With rev-vdW-DF2, we obtain for TiPtSi in F-43m a mean atomic volume of 17.0 Å³ per atom.
With HSE06, we obtain for In2GaAlP4 in P3m1 (at 6 GPa) a wavenumber of the lowest-lying optical phonon at the Brillouin zone centre (negative if imaginary) of 44.21 1/cm.
With PBEsol, we obtain for Mo2Rh3Ni in P-6m2 a compression modulus of 267 GPa.
Calculations on BaIn2O4 in Fd-3m with r2SCAN+D3(BJ) yield a mean atomic volume of 15.9 Å³ per atom. Experiment gives BaIn2O4 (P21/c) a volume of 14.68 Å³/atom (diffraction).
Calculations on MgSnTe2 in P3m1 with BEEF-vdW yield a calculated lowest direct band-gap energy E_dir of 1.536 eV.
With PBEsol, we obtain for W3Fe5 in P4/mmm (at 4.5 GPa) a DOS near E_F (about ±0.2 eV) of 0.815 states/eV per atom, a spin polarization around the Fermi energy of 3.15 % and a largest atomic spin magnetic moment of 1.976 μB.
With PBEsol, we obtain for Sc2GaN3 in P-3m1 (+1% biaxial strain in the (0001) plane) a strain energy of 3.052 meV atom⁻¹ and a mean in-plane stress (negative in compression) of 4.891 GPa.
Calculations on RhSn2 in Fm-3m with vdW-DF2 yield a formation energy per atom of -0.22 eV per atom.
Calculations on Ga5AlP2As4 in R3 (+2.4% uniaxial strain along [1-100]) with GFN1-xTB (tight binding) (remark: without LO-TO splitting) yield an ω_max(Γ) of 359 1/cm.
Calculations on CdCoS2 in P-4m2 with LDA (remark: not the ground state; doubtful: it relaxed to a cell whose proportions differ from the given one's by over 8%; without LO-TO splitting) yield an ω_max(Γ) of 321 1/cm.
Calculations on Nb2W5 in R-3m (-0.5% biaxial strain in the (0001) plane) with r2SCAN+SOC yield a mean atomic volume of 16.3 Å³ per atom.
With SCAN, we obtain for CoRh2Ir in I-4m2 a DOS near E_F (about ±0.2 eV) of 0.832 states/eV per atom, a mean magnitude of the group velocity on the Fermi surface of 4.219 10⁵ m/s, a spin polarization around the Fermi energy of -11.95 % and a largest atomic spin magnetic moment of 2.064 μB.
Calculations on FeIr3 in P4/mmm (+1.5% biaxial strain in the (001) plane) with PET-OMat-S (machine-learned potential) yield a max. Γ phonon freq. (computed cell) of 217.0 1/cm, a strain energy of 7.417 meV atom⁻¹ and a mean in-plane stress (negative in compression) of 5.631 GPa.
With PBEsol, we obtain for ZrWMoN2 in Cc an elastic Debye temperature θ_D of 505.5 K.
With PET-OMat-S (machine-learned potential), we obtain for LaTaN2Te in P4mm a polycrystalline shear modulus in the Voigt-Reuss-Hill approximation of 43.59 GPa, a Hill Young's modulus E_H of 115.0 GPa, an elastic modulus C11 of 188.7 GPa, an elastic modulus C12 of 79.88 GPa, an elastic modulus C13 of 71.54 GPa and an elastic modulus C33 of 140.5 GPa.
With SOGGA11-X, we obtain for Sb2STeSe in P2/m a calculated lowest direct band-gap energy E_dir of 1.487 eV.
Calculations on RuRh2Pt in I4/mmm with PBEsol yield a wavenumber of the lowest-lying optical phonon at the Brillouin zone centre (negative if imaginary) of 169.1 1/cm, a phonon-limited basal-plane resistivity at 300 K of 6.845 micro-ohm cm, a phonon contribution to the c-axis resistivity at 300 K of 10.14 micro-ohm cm, an e-ph coupling constant of 0.385 and a mean free path of electrons at 300 K of 6.649 nm.
With DD-RSH-CAM, we obtain for CsRbAs2F8 in C2 a calculated E_g of 9.33 eV.
Calculations on CsRbLi4As2 in Pmm2 with PBEsol+D3(BJ) yield a calculated E_g of 0.84 eV.
Calculations on monoclinic barium carbonate (at 8 GPa) with r²SCAN yield a static ε_r of 9.1. As measured, BaCO3 (witherite, Pnma) at ambient pressure has a static permittivity of 8.53 (at 1 MHz).
Calculations on CaPtH4 in Immm with MN15-L yield a calculated E_g of 1.89 eV.
Calculations on MgZnSe2 in P-4m2 (+2.25% biaxial strain in the (001) plane, other dimensions held) with DD-RSH-CAM yield a calculated E_g of 3.17 eV.
Calculations on LiZrCu4 in F-43m with PET-OMat-S (machine-learned potential) yield a compression modulus of 107 GPa.
With Hartree-Fock, we obtain for K2MgZrS4 in P2/m a wavenumber of the lowest-lying optical phonon at the Brillouin zone centre (negative if imaginary) of 89.06 1/cm.
With PBEsol, we obtain for TaV2N3 in P31m an elastic modulus C33 of 528.3 GPa, an elastic modulus C44 of 38.03 GPa, a ν (Hill average) of 0.389, a longitudinal wave velocity of the polycrystalline aggregate of 6.413 km/s, a transverse sound velocity v_t of the polycrystalline aggregate of 2.736 km/s and an elastic Debye temperature θ_D of 411.6 K.
With PBEsol, we obtain for Zr6WPt in I4/mmm (-0.8% uniaxial strain along [110]) a mean atomic volume of 19.9 Å³ per atom.
Calculations on BiAlF6 in R-3 (at 8 GPa) with PBEsol yield a wavenumber of the lowest-lying optical phonon at the Brillouin zone centre (negative if imaginary) of 100.2 1/cm.
Calculations on VNb2C2 in R-3m with PBEsol yield a formation energy per atom of -0.54 eV per atom.
Calculations on In3BP3As in Amm2 with PBEsol yield a mean atomic volume of 22.1 Å³ per atom.
With PBEsol, we obtain for BaMn2Sn2 in I4/mmm a magnetic moment per atom of 0.00 μ_B/atom.
With HSE06, we obtain for bismuth indate in Pmc21 a calculated E_g of 3.40 eV.
Calculations on Hf8AlPb3 in P422 with LDA yield a DOS near E_F (about ±0.4 eV) of 0.612 states/eV per atom.